Computed values

According to PBE, a two-dimensional (2D) nanosheet of ZrPI (in-plane strain: +3%, biaxial) has an electron effective mass of 0.66 m_0. At the SevenNet-0 (machine-learned potential) level, KSrHfBiO6 (F-43m) shows an average volume per atom of 14.6 A^3/atom. According to PBE, cubic ordered Sn0.375Si0.625 (#215) has a computed band gap of 0.39 eV. According to PBE+D3, cubic RbBi2 (#227) (at the lattice parameters of CsBi2) (remark: doubtful) has an electronic density of states near the Fermi level (within about 0.2 eV) of 0.675 states/eV per atom. At the vdW-DF level, cubic LiPtIn2 (#225) shows a bulk modulus B of 67 GPa. According to PET-OMAD-S (machine-learned potential), hexagonal Hf6CoBi2 (#189) (+1.5% isotropic strain within the (0001) plane) has an average volume per atom of 21.0 A^3/atom. According to PBEsol, tetragonal ordered Al0.75In0.25 (#139) (remark: without LO-TO splitting) has a top zone-centre optical mode of 254 cm^-1. At the WC level, tetragonal ordered GaP0.8As0.2 (#82) (remark: doubtful) shows an electron effective mass of 0.31 m_0. At the MACE-MPA-0 (machine-learned potential) level, Co3Cu2 (C2/m) (+0.8% biaxial strain in the (100) plane) shows an elastic strain energy of 0.990 meV/atom and an average in-plane normal stress (+ tensile, − compressive) of 1.713 GPa. At the WC level, hexagonal close-packed nickel shows a magnetization M of 0.61 Bohr magnetons per atom. Measurements on Ni (Fm-3m) find a saturation moment per atom of 0.6 μB (bulk value). According to SCAN, Sr2TiFeO6 (Fm-3m) (remark: doubtful: the run may have ended in a false, metastable or unconverged electronic or spin state) has a magnetization M of 0.20 Bohr magnetons per atom. At the PBE level, Ag9InSnBi (P3m1) (-1% biaxial strain in the (0001) plane) shows a cell length a of 6.020 Å, a lattice parameter c of 7.540 Å, a density ρ of 9.918 g/cc, a mean nearest-neighbour distance of 2.987 Å, a min. Sn–1NN distance of 3.011 Å and a longest center-to-vertex distance in the Sn coordination polyhedron of 3.039 Å. According to HSE06@PBE, a two-dimensional (2D) nanosheet of InTeI has an ionization potential of 6.69 eV. At the PBE level, wurtzite AlN (P63mc) (+2% uniaxial strain along [0001]) shows an electron effective mass of 0.29 m_0. According to PBE, monoclinic YSc4AlN6 (#5) has a density ρ of 4.520 g/cc, a mean nearest-neighbour distance of 2.209 Å, a cell length a of 5.550 Å, a b lattice parameter of 9.613 Å, a lattice parameter c of 5.546 Å and a β (conventional cell) of 109.5 °. According to PBEsol, rhombohedral Ta5NbN6 (#146) (at p = 9 GPa) has a computed band gap of 0.00 eV. According to HSE06@PBE, tetragonal ordered Zr0.5Hf0.5O2 (#123) has a computed direct band gap of 5.321 eV. At the r2SCAN level, cubic Mn3Ga (#225) (remark: not the ground state) shows an electronic density of states near the Fermi level (within about 0.2 eV) of 0.614 states/eV per atom, an average Fermi velocity of 2.323 10⁵ m/s, a spin polarisation of the electronic states near the Fermi level of 64.54 % and a largest single-site spin moment (m_max) of 2.875 μ_B. Experiment gives Mn3Ga (I4/mmm) an ordered moment of 2 μB (powder, for Mn, neutron diffraction). At the r2SCAN+rVV10 level, Re2S3Se (Cm) shows an electronic density of states near the Fermi level (within about 0.2 eV) of 0.266 states/eV per atom. According to PBEsol, Hf2TiSiO8 (I-4m2) (+3.6% shear strain between [110] and [001]) has a computed direct band gap of 3.746 eV. At the HSE06@PBE level, MgZn2O3 (Cmc21) (+1.6% uniaxial strain along [010]) shows a computed direct band gap of 3.043 eV. When MgZn2O3 (alloy, P63mc) is measured, the band gap is 3.99 eV (film, optical transmission). According to PBEsol, hexagonal La2Cu2I (#187) (at the lattice parameters of La2Ni2I) has a mean nearest-neighbour distance of 2.824 Å and an average Cu-site bond length (3 nearest neighbors) of 2.345 Å. At the PET-MAD-S 1.6+D3(BJ) (machine-learned potential) level, In3PAs2 (P3m1) shows a bulk modulus B of 61 GPa. At the PET-OMat-S (machine-learned potential) level, orthorhombic Ta2TiVC4 (#47) shows a lowest optical phonon frequency at Γ (imaginary shown as negative) of 117.5 cm^-1. According to HSEsol, a two-dimensional (2D) nanosheet of MnPS3 (manganese thiophosphate) (remark: not the ground state) has an ionization potential of 6.34 eV. According to PET-OMat-S (machine-learned potential), orthorhombic Sr2PdO3 (#71) (+2.4% isotropic strain within the (001) plane) has an average volume per atom of 16.1 A^3/atom. In the lab, unstrained Sr2PdO3 (Immm) shows a volume of 15.05 Å³/atom (diffraction). According to PET-MAD-S 1.6 (machine-learned potential), rhombohedral Cs4InNbBr12 (#166) has an average volume per atom of 35.9 A^3/atom. According to SCAN, matlockite (PbFCl) (#129) (at p = 4 GPa) has an average volume per atom of 19.0 A^3/atom. Experimentally, PbFCl (P4/nmm) at ambient pressure has a volume of 20.40 Å³/atom (diffraction). At the SevenNet-0 (machine-learned potential) level, tetragonal Pb2ZrNbO6 (#123) (starting from the P4/mmm structure) shows a heat of formation of -2.18 eV atom⁻¹. According to PBE, tetragonal Y2PN (#123) has a G_Hill of 78.52 GPa, an isotropic Young's modulus in the Voigt–Reuss–Hill (VRH) scheme of 188.7 GPa, a single-crystal elastic constant C11 of 206.6 GPa, a single-crystal elastic constant C12 of 64.69 GPa, a single-crystal elastic constant C13 of 44.20 GPa and a single-crystal elastic constant C33 of 230.0 GPa. According to PBE, orthorhombic SnSi2O6 (#21) (+3% equibiaxial strain in (100), other strain components zero) has a mean nearest-neighbour distance of 1.678 Å, a min. O–1NN distance of 1.640 Å and a longest center-to-vertex distance in the O coordination polyhedron of 1.645 Å. According to PBEsol, tetragonal SrS2 (strontium disulfide) (#140) has a G_Hill of 31.05 GPa, an isotropic Young's modulus in the Voigt–Reuss–Hill (VRH) scheme of 78.27 GPa, a single-crystal elastic constant C11 of 87.54 GPa, a single-crystal elastic constant C12 of 54.90 GPa and a single-crystal elastic constant C13 of 28.10 GPa.